Simulation summary

Ir₃Zn (space group P4/mmm)
functional: HSE06
DOS within ~0.2 eV of E_F: 0.509 states/eV per atom
average v_F: 6.172 10⁵ m/s

Zn5S2Se3 (space group Imm2), +2.4% uniaxial strain along [010], other dimensions held
functional: r²SCAN50
calculated E_g^dir: 5.095 eV
experimental value: ZnS0.4Se0.6 (alloy, F-43m): band gap 2.83 eV (film, optical transmittance)

FeTaF6 (space group Fm-3m), -1% uniaxial strain along [001]
functional: CHGNet 0.3.0 (machine-learned potential)
strain energy per atom: 0.357 meV/atom
uniaxial stress (tension positive): -0.772 GPa

CdPb₂S₃ (space group Immm)
functional: PBEsol
frequency of the lowest Γ-point optical mode (negative values denote imaginary frequencies): -31.46 1/cm

YScCu₂Ge₂ (space group P3m1)
functional: HSE12s+SOC
cell volume per atom: 17.8 Å³ per atom

Cd₂SnSiAs₄ (space group I-4)
functional: PBEsol
frequency of the lowest Γ-point optical mode (negative values denote imaginary frequencies): 41.91 1/cm
average lattice thermal conductivity at room temperature: 5.833 W m-1 K-1
lattice thermal conductivity κ_⊥ (normal to c) at room temperature: 6.128 W m-1 K-1
lattice thermal conductivity κ_L along c at room temperature: 5.243 W m-1 K-1
lattice thermal conductivity (κ_xx + κ_yy + κ_zz)/3 at room temperature with one isotope per element: 5.910 W m-1 K-1

Au2ZnSb (space group R3m)
functional: MACE-MPA-0 (machine-learned potential)
elastic stiffness coefficient c44: 35.10 GPa
polycrystalline Poisson's ratio ν (Hill average): 0.430

2H-MoTe₂ (space group P6₃/mmc), +1% axial strain in the [0001] direction
functional: HSE06
calculated E_g^dir: 1.422 eV
experimental value: unstrained MoTe2 (P63/mmc): smallest direct gap 1.03 eV (room-temperature photoluminescence)

PtCd₃ (space group Pmmm)
functional: MACE-MPA-0 (machine-learned potential)
cell volume per atom: 19.3 Å³ per atom

CsKLi₂Sn₂S₄ (space group Cm)
functional: r²SCAN
calculated E_g^dir: 1.938 eV

Cs₂RbKH₄ (space group Cmmm)
functional: PBEsol
remark: doubtful
effective mass of electrons: 0.49 mₑ

Pt₄Au (space group C2/m)
functional: vdW-DF3-opt1
E_f: 0.02 eV per atom

CuGaSe₂ (space group P-4m2)
functional: PET-OMAD-S+D3(BJ) (machine-learned potential)
E_f: -0.38 eV per atom
experimental value: CuGaSe2 (I-42d): formation enthalpy -316.6 kJ/mol

SnCu (space group R-3m)
functional: WC
calculated band gap E_g: 0.00 eV

CsRbGeBr2Cl2 (space group I4mm)
functional: PBEsol
remark: doubtful
average high-frequency dielectric constant: 5.209
long-wavelength index of refraction (isotropic average): 2.282

NbMoW₁₀ (space group P-1)
functional: PBEsol
remark: without LO-TO splitting
top zone-centre optical mode: 270 1/cm